Calculated properties

BaSrHfTiO$_6$ (Pmm2) / HSE06 / calculated band gap 4.03 eV
Zr$_2$TiPtSi$_4$ (Pm), under biaxial strain of -2% in the (001) plane / r²SCAN / calculated band gap 0.00 eV
Ge$_3$Si (P$\bar{4}$m2), under biaxial strain of -1% in the (100) plane / GFN1-xTB (tight binding) (remark: doubtful: the gap is so narrow that the bands may be crossed or inverted) / calculated band gap 0.11 eV
AgP$_2$ (P2$_1$/c), under biaxial strain of -2% in the (001) plane / PBEsol+D3 / calculated band gap 0.82 eV
MgCdSn$_2$O$_6$ (R3) / HSE06@PBE / calculated band gap 3.13 eV
Na$_3$BrI$_2$ (P4/mmm) / r²SCAN / calculated band gap 2.88 eV
GdScSi$_4$ (I$\bar{4}$m2), keeping the GdYSi$_4$ lattice / LDA / calculated band gap 0.00 eV
Si$_2$GeSn (P3m1), under biaxial strain of +1.2% in the (10$\bar{1}$0) plane / PBE / calculated band gap 0.00 eV
In2GeSiO7 (Cm), +1.5% biaxial strain in the (100) plane / PBE / calculated band gap 2.14 eV
RbLaBi (I4/mmm), on the lattice of KLaBi / PBE / calculated band gap 0.00 eV
Sc2GeSiO7 (Cm) / PBE / calculated band gap 4.53 eV
Si$_2$CGe (P6$_3$mc) / PBE / calculated band gap 0.00 eV
HfSi3O8 (P2) / HSE06@PBE / calculated band gap 6.71 eV
MgZnO$_2$ (I4$_1$/amd) / PBE+D3(BJ) / calculated band gap 1.87 eV [observed: Mg0.5Zn0.5O (alloy): band gap = 4.5 eV (film, metastable solid solution)]
Sc$_2$InN$_3$ (C2/m), -0.75% [001] uniaxial strain / PBEsol / calculated band gap 0.90 eV
CsCl-type CsAu, +1% [110] uniaxial strain / B3LYP / calculated band gap 1.96 eV [observed: unstrained CsAu (Pm-3m): optical gap = 2.6 eV (optical absorption)]
PbCl$_2$ (Fm$\bar{3}$m) / PBE / calculated band gap 3.38 eV [observed: PbCl2 (orthorhombic, Pnma): band gap = 4.88 eV (298 K)]
Pb$_2$BiTaO$_6$ (Pmm2) / LDA / calculated band gap 1.24 eV
Zn$_5$S$_2$Se$_2$Te (R3m), under biaxial strain of +1.6% in the (10$\bar{1}$0) plane / revPBE / calculated band gap 0.30 eV
CdMnSe$_2$ (Pm) / PBE0 / calculated band gap 2.83 eV
W$_3$MoTe$_8$ (Pm) / rev-vdW-DF2 / calculated band gap 0.00 eV
GaHg (P2$_1$3), +2% [001] uniaxial strain / MS2 / calculated band gap 0.00 eV
HfZr$_3$S$_8$ (Amm2) / PBE / calculated band gap 0.86 eV
AlGa$_3$B$_4$N$_4$P$_4$ (P$\bar{6}$m2) / PBE+D3 / calculated band gap 0.25 eV
CdHgI$_4$ (P$\bar{4}$m2) / r2SCANh / calculated band gap 2.44 eV
scheelite-type KTcO4 (I41/a), at 3 GPa / HSE06 / calculated band gap 4.63 eV
GeSiO$_4$ (P2$_1$/c), +1% [010] uniaxial strain, lateral dimensions fixed / HSE06@PBE / calculated band gap 4.84 eV
MgCl$_2$ (Pnnm) / HSE06 / calculated band gap 6.41 eV [observed: MgCl2 (R-3m): band gap = 9.2 eV]
strontium hafnium niobium oxide (Sr₂HfNbO₆) (#123), +0.75% axial strain in the [110] direction / LDA / calculated band gap 0.00 eV
ZrAu$_4$ (Pnma), shear strain of +2.25% between the [100] and [010] directions / PBE / calculated band gap 0.00 eV
Ge$_3$SiO$_8$ (C2/m) / PBE (remark: doubtful) / calculated band gap 1.81 eV
Li$_3$NbO$_4$ (Pnma) / LDA / calculated band gap 5.10 eV